Computed values

| Compound | Space group | System | Functional | Remark | Result | lab value |
|---|---|---|---|---|---|---|
| cesium magnesium gold telluride CsMgAuTe2 | No. 67 | - | r2SCAN+SOC | doubtful | directionally averaged hole effective mass (harmonic mean) 0.863 m0 | - |
| intermetallic PtNi | No. 166 | +0.5% biaxial strain in the (11-20) plane | PBEsol | - | total magnetic moment per atom 0.48 μB/atom | unstrained Ni0.5Pt0.5 (alloy, Fm-3m): saturation moment per atom = 0.22 μB (average moment per atom) |
| hafnium molybdenum nitride HfMoN | No. 129 | - | r2SCAN | - | E_f -1.28 eV atom⁻¹ | - |
| BaCa2Y | P4/mmm | - | r2SCAN | - | average volume per atom 44.2 Å³ per atom | - |
| diplatinum silicide (Pt2Si) | No. 225 | - | HSE06 | - | N(E) within ~0.2 eV of E_F 0.446 states/eV per atom; ⟨v_F⟩ 5.853 10⁵ m/s | - |
| monoclinic gallium(II) telluride | No. 12 | - | HSEsol | - | computed smallest direct gap 1.643 eV | band gap = 1.66 eV (298 K) |
| ordered Hf0.5Zr0.5S2 | No. 10 | - | HSE06+D3(BJ) | - | computed band-gap energy 1.38 eV | - |
| Mg2Zn2CdS5 | Cm | - | PET-OMAD-S+D3(BJ) (machine-learned potential) | - | bulk modulus B 68 GPa | - |
| barium calcium titanium oxide BaCaTi2O6 | No. 146 | - | r2SCAN | - | E_f -3.33 eV atom⁻¹ | - |
| intermetallic MgSnCu3Ag | No. 160 | - | r2SCAN | - | computed band-gap energy 0.00 eV | - |
| Bi5SbWO12 | No. 1 | +1.5% biaxial strain in the (010) plane | r2SCAN | - | E_strain 2.256 meV atom⁻¹; average in-plane normal stress (+ tensile, − compressive) 1.515 GPa | - |
| quartz (silicon dioxide) | No. 154 | -1% biaxial strain in the (0001) plane | non-SCC DFTB (tight binding) | - | average volume per atom 12.1 Å³ per atom | unstrained SiO2 (P3121): volume = 12.58 Å³/atom (diffraction) |
| ZnSr2O2ClBr | No. 107 | - | r2SCAN | - | lowest zone-center optical phonon frequency (negative if imaginary) 82.11 cm^-1; orientationally averaged electronic relative permittivity ε_r,∞ 3.608; directionally averaged long-wavelength refractive index 1.899; extraordinary minus ordinary refractive index -0.006 | - |
| SnZn2SiAs4 | No. 121 | +0.8% biaxial strain in the (001) plane | HSE06 | - | out-of-plane strain normal to (001) -0.757 % | - |
| 3R-niobium diselenide | - | -0.5% biaxial strain in the (0001) plane | BEEF-vdW | without LO-TO splitting | ω_max(Γ) 276 cm^-1 | - |
| CdAu2SiSe4 | No. 121 | - | PBEsol | - | lowest zone-center optical phonon frequency (negative if imaginary) -25.60 cm^-1 | - |